formula & symmetry & functional & V/N [Å^3/atom] & lab value \\
\hline
Cd2Au2La & I4/mmm & DFT (r2SCAN) & 23.5 & - \\
SnPaN3 & R3c & optB86b-vdW & 14.1 & - \\
Ba2N (dibarium nitride) & R-3m & r2SCAN+rVV10 & 34.7 & volume 35.03 Å³/atom (293 K, diffraction) \\
Cu7Sn & Fm-3m & DFT (r2SCAN) & 12.8 & - \\
ScAuO2 & R-3m & r2SCAN+rVV10 & 13.6 & - \\
SbTeI & C2/m & rev-vdW-DF2 & 35.5 & volume 34.63 Å³/atom (diffraction) \\
BiPoF & R-3m & vdW-DF-cx & 26.9 & - \\
Ag3Mg5Sb & P6_3/mcm & DFT (r2SCAN) & 20.3 & - \\